Computed values

LaZnGe2Si in I4mm, #107 by r²SCAN+SOC -> V/N 20 A^3/atom
AcGaF6 in R-3m, #166, at 16 GPa by PET-MAD-S 1.6+D3(BJ) (machine-learned potential) (remark: without LO-TO splitting) -> ω_max(Γ) 690 cm-1
Ni5Al3 in Cmmm, #65, +3% biaxial strain in the (010) plane, other dimensions held by EAM (force field) -> elastic strain energy 25.53 meV per atom, average in-plane stress (tensile positive) 11.34 GPa
MnP-type NiSi by optB86b-vdW -> V/N 12 A^3/atom; vs lab value: volume 12.15 Å³/atom (diffraction)
LaIrGe in P4/nmm, #129 by HSE06 -> ΔHf -1.0 eV per atom
Ag2TeBr6 in R-3, #148 by optB88-vdW -> V/N 30 A^3/atom
Al5P3As2 in Imm2, #44, at 4 GPa by LDA -> theoretical minimum direct band gap 1.319 eV
LiSn2Cl5 in P1, #1 by PBEsol -> ΔHf -1.2 eV per atom
CsScGeBr3Cl3 in P1, #1 by LDA -> ε∞ (isotropic average) 3.434, mean long-wavelength refractive index 1.853
TaNbAs4 in Cm, #8, +1.5% uniaxial strain along [001] by MACE-MPA-0 (machine-learned potential) -> elastic strain energy 2.323 meV per atom, stress along the uniaxial loading direction (positive for tension) 2.757 GPa
Nb4B2SnSe in P-6m2, #187 by MACE-MPA-0 (machine-learned potential) -> minimum optical phonon frequency ω_min at the Γ point (imaginary modes negative) 68.10 cm-1
TiIrBi in F-43m, #216 by PET-OMAD-S (machine-learned potential) -> V/N 20 A^3/atom